First-principles data

## Hf4CN(100) slab (space group Cmmm, #65), 7.6 Å film
DFT-PBEsol results
work function: 3.69 eV

## FeLiP(100) slab (space group P4/nmm, #129), 3.7 Å film
DFT-PBE results
remark: doubtful
work function: 4.03 eV

## HfTi3N4 (space group C2/m), (010) surface, 7.6 Å film
DFT-r2SCAN results
work function: 3.14 eV

## CuO(101) slab (space group P42/mmc, #131), 7.7 Å film
DFT-PBE results
work function: 5.39 eV
expt.: CuO (C2/c): work function = 5.34 eV (photoemission)

## NbSSe (space group Pm, #6), atomically thin sheet, 1 layer
DFT (LDA) results
work function: 6.08 eV

## GeSSe, As dopant on a Se site in a sheet, 1 in 12
revPBE+D3 results
remark: doubtful
work function: 5.67 eV

## C16 Zr2Ni (space group I4/mcm), (101) surface, 10.0 Å film
DFT (LDA) results
work function: 3.81 eV

## Nb3Te4(0001) slab (space group P63/m, #176), 5.5 Å film
DFT-r2SCAN results
work function: 4.53 eV

## MoSTe (space group P-3m1, #164), atomically thin sheet, 3 layers
DFT (LDA) results
remark: doubtful
work function: 3.72 eV

## NbSe2, atomically thin sheet, under +0.5% of biaxial strain in its plane
DFT-PBEsol results
work function: 5.60 eV

## Cr2SbTe (space group P-6m2), (11-20) surface, 6.0 Å film
DFT (LDA) results
work function: 4.47 eV

## La2TeI2 (space group R-3m, #166), atomically thin sheet, 1 layer
revPBE+D3(BJ) results
work function: 3.71 eV

## 2H-TaS2 (space group P63/mmc, #194), atomically thin sheet, 4 layers
PW91 results
work function: 5.99 eV
expt.: TaS2 (P63/mmc): work function = 5.6 eV

## NbTiO4(100) slab (space group Cmmm, #65), 6.6 Å film
DFT-PBE results
work function: 4.82 eV

## InAu(110) slab (space group P4/mmm, #123), 15.6 Å film
DFT-PBEsol results
work function: 4.35 eV

## NiCo2Ti3Si3(110) slab (space group Amm2, #38), 5.2 Å film
DFT-PBE results
work function: 4.06 eV

## PtPdF6(11-20) slab (space group R-3, #148), 5.3 Å film
DFT-PBE results
work function: 7.74 eV

## FeB(001) slab (space group Pnma, #62), 3.9 Å film
DFT (LDA) results
work function: 5.14 eV
expt.: FeB (Pnma): work function = 3.6 eV

## NbYSi4(010) slab (space group Amm2, #38), 7.3 Å film
DFT-PBE results
work function: 4.38 eV

## rock-salt LaP (space group Fm-3m), (001) surface, 15.1 Å film
WC results
work function: 3.73 eV

## WHfO4(001) slab (space group P21, #4), 10.3 Å film
DFT-PBE results
work function: 2.76 eV

## VWS4 (space group C2/m, #12), atomically thin sheet, 4 layers
optB88-vdW results
work function: 6.13 eV

## CaPd2As2 (space group I4/mmm), (100) surface, 8.6 Å film
DFT-r2SCAN results
work function: 4.14 eV

## Fe(001) slab (space group Fm-3m, #225), 3.4 Å film
DFT-r2SCAN results
remark: doubtful
work function: 4.86 eV
expt.: Fe (Im-3m): work function = 4.67 eV ((001) face)